{"formula": "Ba6Ca7H26", "sg": "C2/m", "xc": "HSE06", "theoretical band gap Eg [eV]": 3.4}
{"formula": "Ag2HgSnTeSe3", "sg": "Cm", "xc": "HSE06", "theoretical band gap Eg [eV]": 0.2}
{"formula": "Ag₂ZnSiTe₄", "sg": "I-4, no. 82", "xc": "HSE06+D3", "theoretical band gap Eg [eV]": 1.7}
{"formula": "ordered Cd₀.₂Zn₀.₈S", "sg": "P3m1, no. 156", "xc": "HSE06", "theoretical band gap Eg [eV]": 2.6, "observed": "Cd0.2Zn0.8S (alloy, F-43m): band gap 3.25 eV (film, 190 nm, optical absorption)"}
{"formula": "ZnMoN₂", "sg": "P6₃mc, no. 186", "xc": "r2SCANh", "theoretical band gap Eg [eV]": 0.6}
{"formula": "Tl2BiSbTe4", "sg": "R-3m", "xc": "HSE06", "theoretical band gap Eg [eV]": 0.5}
{"formula": "cubic Lu₂O₃", "xc": "GW (G₀W₀@r2SCAN)", "theoretical band gap Eg [eV]": 5.9, "observed": "band gap 5.5 eV (optical edge)"}
{"formula": "Si2TeS", "sg": "P21/m", "xc": "HSE06", "remark": "without spin-orbit coupling", "theoretical band gap Eg [eV]": 0.0}
{"formula": "Cd₂As₂O₇", "sg": "Fd-3m, no. 227", "xc": "HSE06", "theoretical band gap Eg [eV]": 0.7}
{"formula": "CaLa₂Te₄", "sg": "I-42d, no. 122", "xc": "HSE06", "theoretical band gap Eg [eV]": 1.8}
{"formula": "Cu₃AsTe₄", "sg": "I-42m, no. 121", "xc": "HSE06", "theoretical band gap Eg [eV]": 0.0}
{"formula": "CsLuCdTe₃", "sg": "Cmcm, no. 63", "xc": "HSE06", "theoretical band gap Eg [eV]": 2.2}